PBE gives MnHf10Sb5 (I422) a ΔEf of -0.44 eV/atom. rev-vdW-DF2 predicts that AlN (P-6m2) has a ρ_calc of 2.864 g/cm^3, a mean nearest-neighbour (NN) spacing of 1.819 Å, a lattice constant a of 3.150 Å, a cell parameter along the c axis of 5.531 Å and a ⟨dNN⟩ (Al site, 3-fold coordination) of 1.819 Å. Experimentally, AlN (hexagonal, P63mc) has a density of 3.26 g/cm³ (theoretical). PBEsol gives ordered NbAs0.25P0.75 (Cc) (38% unlike-species pairs, Cc ordering) a volume per atom of 15.9 Å^3/atom. PBEsol predicts that NbRuBa2O6 (Pmmm) has a magnetic moment of 0.10 μB/atom. PBEsol gives ordered Sn0.125Si0.375Ge0.5 (P3m1) (biaxially strained by +1% in the (11-20) plane) a volume per atom of 23.3 Å^3/atom. PBEsol predicts that a 2D slab of TiZrS2Se2 (εxx = +2%, other strain components zero, x ∥ shortest lattice vector) has a mean nearest-neighbour (NN) spacing of 2.490 Å, a thickness between the outermost atoms of 3.014 Å, a minimum first-shell coordination distance d_min of S of 2.426 Å and a longest center-to-vertex distance in the S coordination polyhedron of 2.519 Å. PBEsol gives a 2D slab of Zr3Cl4F2 (-0.75% in-plane uniaxial strain perpendicular to the shortest lattice vector) an E_vac − E_VBM of 4.03 eV. vdW-DF-C09 gives FeSc3Y3Sb2 (Amm2) (uniaxial [010] strain of +2%) a N(E) within ~0.2 eV of EF of 1.040 states/eV per atom, an E_strained − E_unstrained of 2.466 meV/atom and a stress along the uniaxial loading direction (positive for tension) of 1.627 GPa. PBE gives ordered Hf0.2Zr0.8O2 (R-3m) (under an applied pressure of 9 GPa) a harmonic mean of the directional hole effective masses of 0.716 m0. EAM (force field) gives Cu3Co (P-6m2) a Hill shear modulus of 51.13 GPa, a Hill Young's modulus EH of 136.4 GPa, a C11 of 225.2 GPa, a C12 of 120.6 GPa, a C13 of 74.18 GPa and a C33 of 243.2 GPa. PET-OMAD-S (machine-learned potential) predicts that Sn2Ni3Sb2 (C2/m) (under biaxial strain of +2% in the (100) plane, other dimensions fixed) has an E_strained − E_unstrained of 10.09 meV/atom and a direction-averaged in-plane stress σip (positive for tension) of 4.300 GPa. PET-OMat-S (machine-learned potential) gives antiperovskite InSm3N (uniaxial [001] strain of +1.5%) a volume per atom of 24.6 Å^3/atom. When unstrained InSm3N (Pm-3m) is measured, the volume is 23.64 Å³/atom (diffraction).